When Cd5ZnS6 (P3m1) is calculated with r2SCAN, the lattice parameter along the a axis is 4.091 Å, the lattice constant c is 20.19 Å, the calculated density is 4.652 g/cm³ and the nearest-neighbor distance averaged over all atoms is 2.489 Å.

We ran r2SCAN on SrLaNaSSe2 (Cmcm) and found that its lattice parameter along the a axis is 4.400 Å, its lattice constant b is 13.85 Å, its lattice constant c is 10.88 Å, its calculated density is 4.404 g/cm³, its nearest-neighbor distance averaged over all atoms is 2.787 Å and its average distance from Na to its 4 nearest neighbors is 2.669 Å.

In experiments on unstrained Hf2InN (Cr2AlC type, P63/mmc), c = 14.74 Å. When Hf2InN (P6_3/mmc) (+3% biaxial strain in the (11-20) plane) is calculated with r2SCAN, the lattice parameter along the a axis is 3.295 Å, the lattice constant c is 15.22 Å, the calculated density is 11.55 g/cm³, the nearest-neighbor distance averaged over all atoms is 2.474 Å, the distance from hafnium to the closest atom in its first coordination shell is 2.247 Å and the first-shell Hf bond distance (max.) is 2.311 Å.

We ran r2SCAN+rVV10 on PdGeS4 (P2/m) (at 4 GPa) and found that its lattice parameter along the a axis is 5.906 Å, its lattice constant b is 3.408 Å, its lattice constant c is 5.704 Å, its calculated density is 4.725 g/cm³, its nearest-neighbor distance averaged over all atoms is 2.361 Å and its distance from palladium to the closest atom in its first coordination shell is 2.365 Å.

Experiment gives HfSe2 (P-3m1) at ambient pressure a density of 7.46 g/cm³. When hafnium diselenide (R-3m) (at 4 GPa) is calculated with HSE06+D3, the lattice parameter along the a axis is 3.668 Å, the lattice constant c is 18.03 Å, the calculated density is 7.978 g/cm³, the nearest-neighbor distance averaged over all atoms is 2.634 Å, the distance from selenium to the closest atom in its first coordination shell is 2.634 Å and the first-shell Se bond distance (max.) is 2.634 Å.

We ran r2SCAN on HfAuGa (F-43m) and found that its lattice parameter along the a axis is 6.213 Å, its calculated density is 12.33 g/cm³, its nearest-neighbor distance averaged over all atoms is 2.690 Å, its distance from hafnium to the closest atom in its first coordination shell is 2.690 Å and its first-shell Hf bond distance (max.) is 2.690 Å.

We ran r2SCAN on PdCd2Au (Fmmm) and found that its lattice parameter along the a axis is 6.201 Å, its lattice constant b is 6.144 Å, its lattice constant c is 7.469 Å, its calculated density is 12.33 g/cm³, its nearest-neighbor distance averaged over all atoms is 2.872 Å and its average distance from Au to its 12 nearest neighbors is 2.944 Å.

In the lab, unstrained Ga2Te3 (sphalerite, F-43m) shows a density of 5.75 g/cm³. We ran r2SCAN on gallium(III) telluride (I4_1md) (+0.75% biaxial strain in the (001) plane) and found that its lattice parameter along the a axis is 7.805 Å, its lattice constant c is 11.87 Å, its calculated density is 4.797 g/cm³, its nearest-neighbor distance averaged over all atoms is 2.607 Å, its distance from tellurium to the closest atom in its first coordination shell is 2.590 Å and its first-shell Te bond distance (max.) is 2.689 Å.

In the lab, BaMg2Sb2 (P-3m1) shows a = 4.768, c = 8.129 Å (polycrystal, powder X-ray diffraction) and a density of 4.47 g/cm³ (Al2CaSi2 type, X-ray density). We ran r2SCAN on BaMg2Sb2 (P-3m1) and found that its lattice parameter along the a axis is 4.789 Å, its lattice constant c is 8.194 Å, its calculated density is 4.382 g/cm³, its nearest-neighbor distance averaged over all atoms is 3.027 Å and its average distance from Ba to its 6 nearest neighbors is 3.538 Å.

We ran HSE06 on VCoSi (F-43m) and found that its lattice parameter along the a axis is 5.349 Å, its calculated density is 5.987 g/cm³, its nearest-neighbor distance averaged over all atoms is 2.316 Å and its average distance from Si to its 4 nearest neighbors is 2.316 Å.

When CaCoMnGe2 (I-4m2) (+1% biaxial strain in the (001) plane) is calculated with PBEsol, the lattice parameter along the a axis is 3.966 Å, the lattice constant c is 10.40 Å, the calculated density is 6.077 g/cm³, the nearest-neighbor distance averaged over all atoms is 2.511 Å, the distance from cobalt to the closest atom in its first coordination shell is 2.365 Å and the first-shell Co bond distance (max.) is 2.365 Å.

When Sc2ZnAl (Cmmm) is calculated with r2SCAN, the lattice parameter along the a axis is 4.701 Å, the lattice constant b is 4.704 Å, the lattice constant c is 6.821 Å, the calculated density is 4.013 g/cm³, the nearest-neighbor distance averaged over all atoms is 2.888 Å and the average distance from Zn to its 8 nearest neighbors is 2.872 Å.

We ran r2SCAN on InGaN2 (I-42d) (+0.5% biaxial strain in the (001) plane) and found that its lattice parameter along the a axis is 4.801 Å, its lattice constant c is 9.320 Å, its calculated density is 6.572 g/cm³, its nearest-neighbor distance averaged over all atoms is 2.013 Å, its distance from gallium to the closest atom in its first coordination shell is 1.963 Å and its first-shell Ga bond distance (max.) is 1.963 Å.

In the lab, MgCu2SiS4 (Pmn21) shows a = 7.563, b = 6.448, c = 6.179 Å (293 K, diffraction, on the paper's own axes) and a density of 3.392 g/cm³ (orthorhombic, from X-ray cell). We ran HSE06 on wurtz-stannite MgCu2SiS4 and found that its lattice parameter along the a axis is 7.570 Å, its lattice constant b is 6.470 Å, its lattice constant c is 6.198 Å, its calculated density is 3.366 g/cm³, its nearest-neighbor distance averaged over all atoms is 2.219 Å and its average distance from Mg to its 4 nearest neighbors is 2.465 Å.

Experimentally, CuFeSb (P4/nmm) has a = 3.912, c = 6.262 Å (polycrystal, 300 K, structure refinement). When CuFeSb (P4/nmm) is calculated with r2SCAN, the lattice parameter along the a axis is 3.875 Å, the lattice constant c is 6.369 Å, the calculated density is 8.376 g/cm³ and the nearest-neighbor distance averaged over all atoms is 2.638 Å.

We ran r2SCAN on ordered Mg0.2Zn0.8Se0.2Te0.8 (Imm2) and found that its lattice parameter along the a axis is 4.304 Å, its lattice constant b is 4.306 Å, its lattice constant c is 30.55 Å, its calculated density is 5.134 g/cm³ and its nearest-neighbor distance averaged over all atoms is 2.617 Å.

Measurements on PdSe2 (distorted pyrite-type orthorhombic, Pbca) at ambient pressure find a density of 6.77 g/cm³. When palladium diselenide (P2_1/c) (at 3 GPa) is calculated with PBEsol, the lattice parameter along the a axis is 3.889 Å, the lattice constant b is 5.961 Å, the lattice constant c is 6.062 Å, the calculated density is 7.487 g/cm³, the nearest-neighbor distance averaged over all atoms is 2.454 Å and the distance from selenium to the closest atom in its first coordination shell is 2.431 Å.

We ran r2SCAN on SnSiGe2 (P3m1) (at 1.5 GPa) and found that its lattice parameter along the a axis is 4.077 Å, its lattice constant c is 6.774 Å, its calculated density is 4.973 g/cm³, its nearest-neighbor distance averaged over all atoms is 2.481 Å, its distance from germanium to the closest atom in its first coordination shell is 2.450 Å and its first-shell Ge bond distance (max.) is 2.558 Å.

When CuAl3P2Se2 (P-4m2) (+2% biaxial strain in the (001) plane) is calculated with r2SCAN, the lattice parameter along the a axis is 3.970 Å, the lattice constant c is 10.87 Å, the calculated density is 3.531 g/cm³, the nearest-neighbor distance averaged over all atoms is 2.397 Å, the distance from phosphorus to the closest atom in its first coordination shell is 2.384 Å and the first-shell P bond distance (max.) is 2.393 Å.

When Cd2Zn3S2Te3 (R3m) (at 0.5 GPa) is calculated with HSE06, the lattice parameter along the a axis is 4.250 Å, the lattice constant c is 52.36 Å, the calculated density is 5.279 g/cm³, the nearest-neighbor distance averaged over all atoms is 2.553 Å, the distance from zinc to the closest atom in its first coordination shell is 2.333 Å and the first-shell Zn bond distance (max.) is 2.638 Å.

We ran HSE06 on CeSnO4 (P4/mmm) (-1.5% biaxial strain in the (001) plane) and found that its lattice parameter along the a axis is 3.648 Å, its lattice constant c is 5.296 Å, its calculated density is 7.605 g/cm³, its nearest-neighbor distance averaged over all atoms is 2.224 Å, its distance from cerium to the closest atom in its first coordination shell is 2.301 Å and its first-shell Ce bond distance (max.) is 2.301 Å.

In the lab, unstrained Co2MnGa (L21, Fm-3m) shows a = 5.77 Å (298 K). When Heusler Co2MnGa (Fm-3m) (+4.5% uniaxial strain along [111]) is calculated with r2SCAN, the lattice parameter along the a axis is 5.736 Å, the calculated density is 8.551 g/cm³, the nearest-neighbor distance averaged over all atoms is 2.454 Å, the distance from gallium to the closest atom in its first coordination shell is 2.454 Å, the first-shell Ga bond distance (max.) is 2.572 Å and the mean transverse strain ε_trans is -0.722 %.

We ran r2SCAN on MgCdZnSe3 (Cm) and found that its lattice parameter along the a axis is 13.87 Å, its lattice constant b is 4.167 Å, its lattice constant c is 5.931 Å, its calculated density is 4.703 g/cm³, its nearest-neighbor distance averaged over all atoms is 2.509 Å and its average distance from Se to its 4 nearest neighbors is 2.562 Å.

When ordered Ti3Mo0.5W0.5Co2 (I4/mmm) is calculated with r2SCAN, the lattice parameter along the a axis is 4.304 Å, the lattice constant c is 18.01 Å, the calculated density is 7.991 g/cm³ and the nearest-neighbor distance averaged over all atoms is 2.606 Å.